Computed values

PBEsol+SOC predicts that rhombohedral NdAgSeTe [R3̄m, No. 166] has a highest spin moment of any atom of 2.917 Bohr magnetons and a maximum on-site orbital magnetic moment (absolute value) of 2.060 Bohr magnetons.
PET-OMAD-S (machine-learned potential) gives YZrPt2 [P4/mmm] a formation energy of -1.05 eV per atom.
GW (G0W0 from PBE) predicts that trigonal GaAl₂P₃ [P3m1, No. 156] ([0001] axis strained uniaxially by -0.8%) has a calculated energy band gap of 2.21 eV.
SevenNet-l3i5 (machine-learned potential) predicts that monoclinic ordered Mg₀.₁₂₅Hg₀.₈₇₅O [Cm, No. 8] has a volume of 17.3 A^3/atom.
r2SCAN gives MnNi3Al2 [P-3m1] a magnetic moment of 0.77 Bohr magnetons per atom.
WC predicts that BaLiSeF [P4/nmm] has a B0 of 44 GPa.
r2SCAN predicts that orthorhombic Mg₄NiRhCo₂Sb₄ [I222, No. 23] has a magnetic moment of 0.25 Bohr magnetons per atom.
PBEsol gives In2BPAs2 [Pm] a formation energy of 0.08 eV per atom.
HSE06 predicts that hexagonal VAlO₃ [P6₃/mmc, No. 194] (parallel magnetic moments) (remark: doubtful) has a calculated energy band gap of 2.89 eV.
GFN1-xTB (tight binding) gives tetragonal W₈Pt [I4/mmm, No. 139] (pressure: 16 GPa) a volume of 16.3 A^3/atom.
HSE12s predicts that tetragonal LaZnGa₂Al₄ [P4/mmm, No. 123] (remark: doubtful) has an electronic density of states near the Fermi level (within about 0.2 eV) of 0.278 states/eV per atom.
HSE06 predicts that tetragonal lithium tetrachlorogallate (LiGaCl₄) [I4̄, No. 82] (pressure: 0.5 GPa) has a calculated smallest valence-to-conduction band gap at the same k-point of 6.376 eV.
r2SCAN predicts that rhombohedral SrMgPt₄Sn₂ [R3̄m, No. 166] ([0001] axis strained uniaxially by +1.5%) has an electronic density of states near the Fermi level (within about 0.2 eV) of 0.330 states/eV per atom, an E(ε) − E(0) of 1.141 meV per atom and a σ (uniaxial, tension positive) of 1.210 GPa.
MACE-MPA-0 (machine-learned potential) predicts that trigonal Sc₃Sb₂Te [P3̄m1, No. 164] has a lowest zone-center optical phonon frequency (negative if imaginary) of 84.85 cm⁻¹.
HSE06 predicts that triclinic ordered Cd₀.₂Mg₀.₂Zn₀.₆O [P1, No. 1] ([010] axis strained uniaxially by +1.2%) has a calculated energy band gap of 2.44 eV.
DD-r2SCANH predicts that cubic Ba₄Al₆O₁₂Se [I4̄3m, No. 217] has a calculated energy band gap of 5.26 eV.
PBEsol gives orthorhombic Co₂Pd₂Cu₃ [Imm2, No. 44] a volume of 12.1 A^3/atom.
SevenNet-l3i5 (machine-learned potential) predicts that rhombohedral Ga₄AlN₂As₃ [R3m, No. 160] has a formation energy of -0.20 eV per atom.
HSE06 gives monoclinic tantalum(V) oxide (Ta₂O₅) [C2/m, No. 12] ([001] axis strained uniaxially by +2.4%) a longest Ta bond length in the first coordination shell of 2.065 Å and a ⟨ε⊥⟩ of -0.490 %.
HSEsol gives tetragonal LaIr₂Ga₂ [P4/nmm, No. 129] an electronic density of states near the Fermi level (within about 0.2 eV) of 0.340 states/eV per atom.
PET-OMat-S (machine-learned potential) predicts that trigonal CuZnO₂ [P3m1, No. 156] ([11̄00] axis strained uniaxially by +1%) has a volume of 12.1 A^3/atom.
r2SCAN predicts that ZnPb4S5 [R-3m] has a formation energy of -0.62 eV per atom.
PET-OMat-S (machine-learned potential) predicts that tetragonal Co₅PtNi₂ [I4/mmm, No. 139] has a lowest zone-center optical phonon frequency (negative if imaginary) of 114.1 cm⁻¹.
HSE12s gives trigonal Mg₂Al₂Te₅ [P3̄m1, No. 164] a calculated energy band gap of 1.39 eV.
r2SCAN predicts that Sr2CaGa2As4 [C2/m] has a formation energy of -1.01 eV per atom.
MS-B86bl gives fluorite-type bismuth tetroxide a volume of 13.9 A^3/atom. Measurements on BiO2 (P21/m) find a volume of 23.80 Å³/atom (298 K, diffraction).
r2SCAN gives tetragonal Ti₈CuPdZn₂ [I4/mmm, No. 139] a formation energy of -0.24 eV per atom.
r2SCAN predicts that Ba3CaHf2Se8 [P-3m1] has a formation energy of -1.88 eV per atom.
mBJ predicts that orthorhombic ordered AlP₀.₅As₀.₅ [Pmn2₁, No. 31] ([010] axis strained uniaxially by -2.4%) has a directionally averaged hole effective mass (harmonic mean) of 0.446 m_0.
HSE06 gives trigonal bismuth trisulfide (Bi₂S₃) [P31c, No. 159] ((0001) in-plane biaxial strain of -1.6%) an a of 9.162 Å, a unit-cell edge length c of 7.150 Å, a theoretical density of 6.571 g/cm³, a mean nearest-neighbor separation of 2.552 Å, a shortest center-to-vertex distance in the S coordination polyhedron of 2.526 Å and a longest S bond length in the first coordination shell of 2.876 Å. When unstrained Bi2S3 (Pnma) is measured, the density is 6.73 g/cm³.
rVV10 gives C18H15ClF3NO [P1] (remark: doubtful: the cell isn't fully relaxed) a directionally averaged hole effective mass (harmonic mean) of 4.879 m_0, a modulus of rigidity (Hill average) of 5.25 GPa, an aggregate Young's modulus Y (VRH) of 13.94 GPa and an isotropic Poisson ratio (VRH) of 0.329.
PBEsol predicts that Hg3RbK2Bi2 [P3m1] has an electronic density of states near the Fermi level (within about 0.2 eV) of 0.333 states/eV per atom.